{"compound": "HgNiS2", "space_group": "#14", "method": "HSE06, on the structure from r2SCAN+rVV10", "optical dielectric constant ε∞ calculated with HSE06": 9.46}
{"compound": "CaGa2Cl6", "space_group": "R-3", "method": "HSE06, on the structure from r2SCAN+rVV10", "optical dielectric constant ε∞ calculated with HSE06": 2.83}
{"compound": "Ba(ClO2)2", "space_group": "C2/m", "method": "HSE06, on the structure from r2SCAN", "optical dielectric constant ε∞ calculated with HSE06": 2.81}
{"compound": "B8 BeSe", "method": "HSE06, on the structure from r2SCAN", "optical dielectric constant ε∞ calculated with HSE06": 10.07, "lab value": "BeSe (F-43m): electronic permittivity = 6.1"}
{"compound": "NaAu(CN)2", "space_group": "R-3m", "method": "HSE06, on the structure from r2SCAN", "optical dielectric constant ε∞ calculated with HSE06": 3.22}
{"compound": "CsCaLu(CN2)F4", "space_group": "#62", "method": "HSE06, on the structure from r2SCAN", "optical dielectric constant ε∞ calculated with HSE06": 2.30}
{"compound": "NaB2AsO6", "space_group": "#148", "method": "HSE06, on the structure from r2SCAN", "optical dielectric constant ε∞ calculated with HSE06": 2.88}
{"compound": "Li2Be2SbAs", "space_group": "#156", "method": "HSE06, on the structure from r2SCAN", "optical dielectric constant ε∞ calculated with HSE06": 10.66}
{"compound": "alpha-NaFeO2-type SrHfN2", "method": "HSE06, on the structure from r2SCAN+rVV10", "optical dielectric constant ε∞ calculated with HSE06": 7.47}
{"compound": "NaLi3B4O8", "space_group": "P1", "method": "HSE06, on the structure from r2SCAN", "optical dielectric constant ε∞ calculated with HSE06": 2.33}
{"compound": "NaGa(SeO3)2", "space_group": "#62", "method": "HSE06, on the structure from r2SCAN", "optical dielectric constant ε∞ calculated with HSE06": 3.21}
{"compound": "La2O2(C4O4)", "space_group": "#12", "method": "HSE06, on the structure from r2SCAN", "optical dielectric constant ε∞ calculated with HSE06": 3.57}
{"compound": "SrC4O4", "space_group": "#83", "method": "HSE06, on the structure from r2SCAN", "optical dielectric constant ε∞ calculated with HSE06": 2.94}
{"compound": "AgNbO3", "space_group": "R3c", "method": "HSE06, on the structure from r2SCAN", "optical dielectric constant ε∞ calculated with HSE06": 5.44}
{"compound": "NaBrCl2", "space_group": "#166", "method": "HSE06, on the structure from r2SCAN", "optical dielectric constant ε∞ calculated with HSE06": 2.99}
{"compound": "Li2Si5O11", "space_group": "C2", "method": "HSE06, on the structure from r2SCAN+rVV10", "optical dielectric constant ε∞ calculated with HSE06": 2.18}